* Ba2IrAuGe (P4/nmm, No. 129): PET-MAD-S 1.6 (machine-learned potential) softest optical mode frequency at q = 0 (negative if unstable) 10.87 1/cm
* BaTiP2O8 (P-3): r2SCAN meta-GGA calculated band gap Eg 3.28 eV; vs experiment: BaTiP2O8 (phase not stated): band gap = 3.8 eV (298 K)
* Sb4S3Se3 (Pmc21), sheet, 2 layers: GLLB-SC calculated band gap Eg 1.72 eV; vs experiment: Sb4S3Se3 (alloy, Pnma): band gap = 1.33 eV (nanostructure, optical absorption)
* ZnReF6 (R-3, No. 148), Al(Zn), on 1 of 4 sublattice sites: MACE-MPA-0 (machine-learned potential) energy of substitution -2.95 eV
* Sr2RuCuO6 (R3, No. 146): r2SCAN meta-GGA (remark: doubtful: the cell isn't fully relaxed) volume per atom 12.0 Å³/atom
* α-Mg2C3, (001) slab, 5.6 Å thick film: DFT-LDA E_vac − E_CBM 2.98 eV
* HfTi2Ga2 (P4/mbm, No. 127), (100) slab, 7.2 Å thick film: HSE06 hybrid DFT (remark: doubtful: it includes the strain energy of another functional's geometry) specific surface energy 2.18 J/m2
* trirutile Li2GeF6, (101) slab, 8.1 Å thick film: GGA-PBEsol E_vac − E_CBM 2.64 eV